First-principles data

When Mn12Ge5 (R32) is calculated with DFT-r2SCAN, the V/N is 15 Å3/atom.
We ran r2SCAN+rVV10 on MnNdCsS3 (Cmcm) and found that its V/N is 29 Å3/atom.
When ordered In0.75Ga0.25Sb (I-42m) is calculated with HSE06+D3, the calculated direct band gap is 0.67 eV, the calculated energy gap including spin-orbit interaction is 0.42 eV, the mass per unit volume is 5.88 g/cm^3 and the E_compound − E_competing phases is 6 meV atom⁻¹.
We ran Meep, on r2SCAN+D4 on As2Te (P-3m1) and found that its polarization extinction ratio (PER) of the wire grid at 193 nm is 9.8 dB and its WGP transmittance at 193 nm is 25 %.
We ran r2SCAN+rVV10 on the (102) surface of AgCd2InS4 (I-42m) and found that its specific surface energy is 0.6 J/m².
When PrMn2O5 (Pbam) is calculated with r2SCAN+U, the mass per unit volume is 5.81 g/cm^3 and the E_compound − E_competing phases is -71 meV atom⁻¹. Experiment gives it a density of 5.9 g/cm³ (X-ray).
When Er2Ir3Si (R-3m) is calculated with DFT-r2SCAN, the bulk modulus B is 195 GPa.
When Al2GaP3 (P3m1) is calculated with r2SCAN+rVV10, the bulk modulus B is 91 GPa.
When a (110)-oriented CdCu2SiSeS3 surface (Pmn21) is calculated with DFT-r2SCAN, the specific surface energy is 0.3 J/m².
When In5P3S3 (Pmm2) is calculated with DFT-HSE06, the calculated energy band gap is 1.7 eV.
When ErCsO2 (P63/mmc) is calculated with a model fitted to full electron-phonon transport (PBEsol, on bands fitted to HSE06's), the highest direction-averaged hole power factor (PF), modeled by a fit to full matrix elements is 2.1 μW/(cm K²).
When B2CS (I-42d) is calculated with r2SCAN+rVV10, the bulk modulus B is 222 GPa.
We ran r2SCAN+rVV10 on DySCl (P21/c) and found that its V/N is 24 Å3/atom.
When BeTe (F-43m) is calculated with DFT-HSE06, the calculated direct band gap is 4.47 eV, the mass per unit volume is 5.07 g/cm^3 and the E_compound − E_competing phases is -500 meV atom⁻¹. Measurements on BeTe (F-43m) find a smallest direct gap of 4.1 eV (zinc blende, 300 K, optical reflection) and a density of 5.09 g/cm³.
We ran Boltzmann equation in r2SCAN, with Ca's mass set to 24.3 on CaCdZn2O4 (I-42m) (temperature: 300, mass of: Ca, mass: 24.3) and found that its r2SCAN Boltzmann-transport lattice thermal conductivity κ_lat at 300 K, averaged over x, y and z, with the mass of one element artificially changed is 9.43 W/(m·K), its largest eigenvalue of κ_lat (r2SCAN, phonon BTE, T = 300 K, one element's mass altered) is 10.78 W/(m·K), its κ_lat along the lowest-conductivity axis (T = 300 K, BTE, r²SCAN, mass of one atomic species changed) is 6.72 W/(m·K), its r2SCAN-BTE phonon thermal conductivity anisotropy factor (highest/lowest direction) at 300 K after changing the atomic mass of one element is 1.60, its direction-averaged κL at 300 K without isotope scattering (r2SCAN phonon BTE, modified atomic mass for one element) is 9.74 W/(m·K) and its average phonon linewidth-to-frequency ratio at 300 K from the r2SCAN Boltzmann transport equation with the mass of one element modified is 1.40 %.
We ran r2SCAN's bands with HSE06's correction to the gap (with spin-orbit coupling) on CuBS2 (I-42d) (temperature: 600, carriers: holes, doping: 19) and found that its calculated energy gap including spin-orbit interaction is 2.73 eV. Measurements on CuBS2 (I-42d) find a band gap of 3.61 eV (powder, UV-Vis diffuse reflectance).